Compound	Symmetry	System	Theory	Remark	Result	observed
(110) tetragonal Al5Rh4Ru surface	P4/mmm	8.4 Å thick film	optB88-vdW	-	E_vac − E_F 5.02 eV	-
(001) monoclinic AgLa2NiZn surface	P21/m	13.8 Å thick film	GGA-PBEsol	-	E_vac − E_F 3.03 eV	-
hexagonal MoN3Nb2	P-6m2	point defect Mo(Nb)[0] (site 2 of 3), 48-atom supercell, referenced to the pure elements	MACE-MPA-0 (machine-learned potential)	-	E_form 2.05 eV	-
(100) tetragonal Cd2InNaS4 surface	I-42m	15.1 Å thick film	LDA	doubtful: it includes the strain energy of another functional's geometry	surface formation energy 0.67 J/m2	-
Mn3ReO6	P21/c	(010) surface, 7.8 Å film	GGA-PBEsol	not the ground state; doubtful	electronic density of states near the Fermi level (within about 0.2 eV) 0.377 states/eV per atom; spin polarisation near the Fermi level -31.49 %	-
γ-HZr	P42/mmc	-	SevenNet-0 (machine-learned potential)	-	volume per atom 13.3 Å3/atom	volume 13.01 Å³/atom (diffraction)
Sc3Ru2Au	P4/mmm	-	GGA-PBEsol	-	electronic density of states near the Fermi level (within about 0.4 eV) 0.431 states/eV per atom	-
monoclinic GaNi4Y4	C2/m	-	r²SCAN	-	E_f -0.48 eV/atom	-
(100) tetragonal CoIr3 surface	I4/mmm	3.7 Å thick film	GGA-PBEsol	-	surface formation energy 3.21 J/m2	-
ZrPd6Au2	C2/m	neutral Zr vacancy, 36-atom cell, from the pure elements	GGA-PBEsol	-	E_form 4.64 eV	-
orthorhombic MoReS3Te	Pmn21	sheet, 1-layer slab	HSE06+D3(BJ)	doubtful: the differences between the cells may be largely numerical noise or rounding	electronic density of states near the Fermi level (within about 0.2 eV) 0.466 states/eV per atom	-
trigonal AsIn3Sb2	P3m1	-	HSE	-	calculated HOMO-LUMO energy gap ΔE_HL 0.076 eV	-
monoclinic Ga5HfMn2	C2/m	point defect Zr(Hf), substituted fraction x = 1/4	GGA-PBEsol	doubtful: it relaxed to a cell whose proportions differ from the given one's by over 8%	ΔE_sub -0.44 eV	-
(100) tetragonal AlCaSiZn2 surface	I-4m2	8.0 Å thick film	r²SCAN	doubtful	electronic density of states near the Fermi level (within about 0.2 eV) 0.354 states/eV per atom	-
monoclinic Cs2I5Tl3	C2/m	-	PET-MAD-S 1.6+D3(BJ) (machine-learned potential)	-	volume per atom 48.0 Å3/atom	-
tetragonal ordered BaZr0.5Ti0.5O3	P4mm	point defect V(Ba)[0], 30 atoms per supercell	GGA-PBEsol	doubtful: it relaxed to a cell whose proportions differ from the given one's by over 8%	net spin magnetization integrated over the cell 1.468 μB; largest single-site spin moment (m_max) 0.118 μB	-